When trigonal MgCd4ZnS6 [P3m1, trigonal] (+1.2% biaxial strain in the (10-10) plane) is calculated with PBEsol, the mean electron effective mass is 0.15 m_e.

We ran PW91 on SrIn2S4 [Cccm] (+1.5% shear strain between [010] and [100]) and found that its mean electron effective mass is 0.28 m_e.

We ran r²SCAN+D3(BJ) on monoclinic Zn3Al2SnO8 [Cm, monoclinic] and found that its mean electron effective mass is 0.30 m_e.

When α-Si3N4 is calculated with GFN1-xTB (tight binding), the mean electron effective mass is 0.88 m_e. Experimentally, Si3N4 (amorphous) has an electron mass of 0.5 m_e (film, approximate value).

When ScInN2 [Fd-3m] is calculated with PW91, the mean electron effective mass is 0.24 m_e.

When In2SeS [R3m] is calculated with PBE+D3(BJ), the mean electron effective mass is 0.11 m_e.

We ran r2SCAN on orthorhombic Hf3TiO8 [Amm2, orthorhombic] and found that its mean electron effective mass is 2.59 m_e.

We ran PBE+D3(BJ) on W2Mo2S7Te [P3m1] (remark: doubtful) and found that its mean electron effective mass is 0.69 m_e.

We ran rev-vdW-DF2 on orthorhombic BrF3 [Cmc2_1, orthorhombic] and found that its mean electron effective mass is 1.46 m_e.

We ran r²SCAN+D3(BJ)-ATM on HfZrTi2O8 [Pmm2] (+3% shear strain between [001] and [010]) and found that its mean electron effective mass is 0.80 m_e.

When Ta2O5 [Pmmn] (+3% biaxial strain in the (100) plane, other dimensions held) is calculated with PBEsol, the mean electron effective mass is 0.52 m_e.

When cubic SnS2 [Fd-3m, cubic] is calculated with PBE, the mean electron effective mass is 0.41 m_e.

When 4H-ZnS (+0.75% biaxial strain in the (0001) plane) is calculated with r2SCAN, the mean electron effective mass is 0.19 m_e. Experiment gives unstrained ZnS (F-43m) an electron mass of 0.2 m_e (infrared cyclotron resonance in pulsed fields).

We ran r2SCAN on tetragonal Sr2ZrSnO6 [I4/m, tetragonal] and found that its mean electron effective mass is 0.53 m_e.

We ran PBEsol on monoclinic SnGeSi10 [Cm, monoclinic] (remark: doubtful: the gap is so narrow that the bands may be inverted) and found that its mean electron effective mass is 0.27 m_e.

We ran PBEsol on trigonal CsTlTiBr6 [P3m1, trigonal] and found that its mean electron effective mass is 1.83 m_e.

When rhombohedral InScO3 [R3c, rhombohedral] is calculated with PBEsol, the mean electron effective mass is 0.39 m_e.

When a 2D sheet of SnPtSe4 (on the lattice of SnPtS4) is calculated with SCAN (remark: doubtful), the mean electron effective mass is 0.78 m_e.

When GaAl5P3As3 [P3m1] (+1% biaxial strain in the (0001) plane) is calculated with LDA, the mean electron effective mass is 0.35 m_e.

We ran LDA on a sheet of PbSnO2 (+0.8% biaxial strain in its plane) and found that its mean electron effective mass is 0.56 m_e.

We ran r2SCAN on orthorhombic CdZnS2 [Ima2, orthorhombic] (-4.5% biaxial strain in the (100) plane, other dimensions held) and found that its mean electron effective mass is 0.19 m_e.

We ran r2SCAN on cubic BaZrO3 [Pm-3m] and found that its mean electron effective mass is 0.50 m_e.

We ran PBE+U on monoclinic BaSrTi2O6 [Pm, monoclinic] and found that its mean electron effective mass is 0.90 m_e.

We ran PBEsol on rhombohedral CaAl2HfO6 [R32, rhombohedral] and found that its mean electron effective mass is 0.73 m_e.

We ran PBEsol on rhombohedral Zn5SSe4 [R3m, rhombohedral] (+1% biaxial strain in the (0001) plane, other dimensions held) and found that its mean electron effective mass is 0.10 m_e.

We ran PBEsol on a sheet of ZrPtS2Se2 (+1.5% uniaxial strain along a shortest lattice vector) and found that its mean electron effective mass is 0.42 m_e.

We ran PBEsol on tetragonal SnCdO2 [P4mm, tetragonal] and found that its mean electron effective mass is 0.36 m_e.

We ran PBEsol on tetragonal Ba2AlTaO6 [P4/mmm, tetragonal] (remark: doubtful) and found that its mean electron effective mass is 0.40 m_e.

When a 2D sheet of SnGeBi4Te8 is calculated with PBE, the mean electron effective mass is 0.10 m_e.

We ran PBE+D3(BJ) on trigonal Cs2AgGaCl6 [P-3m1, trigonal] (+0.8% uniaxial strain along [0001]) and found that its mean electron effective mass is 0.70 m_e.

We ran PBE on rhombohedral ScGaN2 [R-3m, rhombohedral] (-0.75% uniaxial strain along [0001]) and found that its mean electron effective mass is 0.51 m_e.

We ran PBEsol on cubic Cs2HfF6 [Fm-3m, cubic] (at 5 GPa) and found that its mean electron effective mass is 3.91 m_e.